Calculated properties

According to r2SCAN, orthorhombic Mn3SiO8 [#65] has a V/N of 9 Å³ per atom. In experiments on CsNaSe (P4/nmm), the volume is 33.56 Å³/atom (diffraction). At the PBE level, CsNaSe [P63/mmc] shows a V/N of 37 Å³ per atom. At the r2SCAN level, rhombohedral Rh2Ir2Pt2Al7 [#166] shows a V/N of 14 Å³ per atom. According to r2SCAN, monoclinic K2PtP4 [#12] has a V/N of 24 Å³ per atom. According to r2SCAN, U7Si2As [Aea2] has a V/N of 21 Å³ per atom. According to r²SCAN+rVV10, monoclinic Cs4ThO4 [#12] has a V/N of 25 Å³ per atom. According to PBE, tetragonal Ta4WOsB4 [#83] has a V/N of 12 Å³ per atom. At the r2SCAN level, CrNi2H2 [C2/m] shows a V/N of 8 Å³ per atom. At the r2SCAN level, orthorhombic MnVO3 [#33] shows a V/N of 11 Å³ per atom. At the r²SCAN+rVV10 level, monoclinic LiAlTe2 (lithium aluminum ditelluride) [#9] shows a V/N of 30 Å³ per atom. At the r2SCAN level, hexagonal CeNi4B [#191] shows a V/N of 12 Å³ per atom. In experiments on KOs2O6 (Fd-3m), the volume is 14.25 Å³/atom (diffraction). According to r2SCAN, trigonal KOs2O6 [#162] has a V/N of 15 Å³ per atom. According to r2SCAN, tetragonal ScNbPd2Sn2 [#122] has a V/N of 21 Å³ per atom. According to r2SCAN, Rb3(OH)3·2H2O [Pm] has a V/N of 13 Å³ per atom. According to r2SCAN, double perovskite Ba2MnWO6 [Fm-3m] has a V/N of 14 Å³ per atom. According to r2SCAN, tetragonal ordered SrHf0.5Zr0.5O3 [#87] has a V/N of 14 Å³ per atom.